compound & space group & system & functional & bulk modulus [GPa] & experimental value \\
\hline
NiO & R3̄m & - & PBE+U & 197 & bulk modulus 173.7 GPa (298 K, Voigt-Reuss-Hill average of measured pseudocubic elastic constants) \\
AlSb & F-43m & - & MACE-MPA-0 (machine-learned potential) & 54 & bulk modulus 56 GPa \\
ScInN₂ & P4/mmm & - & PBE & 169 & - \\
fcc Au & - & - & PBEsol & 177 & bulk modulus 173.5 GPa (single crystal, from literature single-crystal elastic constants) \\
YSc₂In₂N₅ & Imm2 & - & PBEsol & 187 & - \\
cinnabar-type HgSe & - & - & PBE+D3(BJ) & 28 & HgSe (zinc blende, F-43m): bulk modulus 51.6 GPa (high-pressure elastic constant measurement) \\
Sn₂SeO₃ & R3̄m & - & WC & 75 & - \\
CsLaAl2Ge2 & Pmm2 & - & SevenNet-0 (machine-learned potential) & 36 & - \\
NiSi₂ & Fm3̄m & - & PET-OMAD-S (machine-learned potential) & 155 & - \\
Ga₅AlSb₆ & Pm & - & PET-OMat-S (machine-learned potential) & 47 & - \\
Ge₃SSe₂ & Immm & - & PBE & 59 & - \\
ScAlO₃ & P4/mbm & - & PBE & 198 & ScAlO3 (GdFeO3-type perovskite, Pnma): bulk modulus 218 GPa (isothermal, from high-pressure compression) \\
NiW₃ & Fm3̄m & - & SevenNet-0 (machine-learned potential) & 289 & - \\
NaCl-type HfC & - & - & r2SCAN & 253 & bulk modulus 241 GPa (298 K) \\
Be₅S₄Te & I4̄m2 & - & PET-MAD-S 1.6 (machine-learned potential) & 87 & - \\
SnO₂ & P3₂21 & - & SevenNet-0 (machine-learned potential) & 19 & SnO2 (P42/mnm): bulk modulus 212.3 GPa (adiabatic) \\
MnCoNi₆ & P4/mmm & - & MEAM (force field) & 186 & - \\
CdMg₃SeTe₃ & Pmm2 & - & MACE-MPA-0 (machine-learned potential) & 36 & - \\
Zr₅S₉Se & P3m1 & - & MACE-MPA-0+D3(BJ) (machine-learned potential) & 45 & - \\
Li₂TaNbO₆ & R3̄ & - & CHGNet 0.3.0 (machine-learned potential) & 126 & - \\
In₃GaAs₄ & Pmm2 & - & MACE-MPA-0 (machine-learned potential) & 54 & - \\
Ta₃Ti₂V₂C₇ & R3̄m & - & PET-MAD-S 1.6 (machine-learned potential) & 235 & - \\
L12 Ni₃Fe & Pm3̄m & - & LDA & 248 & - \\
SrAg₂ZrTe₄ & Cmm2 & - & SevenNet-l3i5 (machine-learned potential) & 19 & - \\
SnCdZn2O4 & Pm & - & MACE-MPA-0 (machine-learned potential) & 68 & - \\
LiBr & Fm-3m & on the lattice of LiCl & r2SCAN & 69 & unstrained LiBr (NaCl structure, Fm-3m): bulk modulus 23.52 GPa (ultrasonic) \\
NaMn₂InS₄ & I4̄2m & - & SevenNet-l3i5 (machine-learned potential) & 47 & - \\
HfAgSi₂ & P4/nmm & - & PET-OMAD-S (machine-learned potential) & 131 & - \\
Al₃GaB₂N₆ & P1 & - & PET-MAD-S 1.6+D3(BJ) (machine-learned potential) & 251 & - \\
rock-salt GeS & - & - & PBEsol & 72 & GeS (alpha-SnS type, Pnma): bulk modulus 40.7 GPa \\
TiO₂ & P3₁21 & - & MACE-MPA-0+D3(BJ) (machine-learned potential) & 14 & TiO2 (P42/mnm): bulk modulus 213 GPa (Hill average of measured elastic constants) \\
α-Al & - & - & PET-OMat-S (machine-learned potential) & 76 & bulk modulus 72.2 GPa (300 K) \\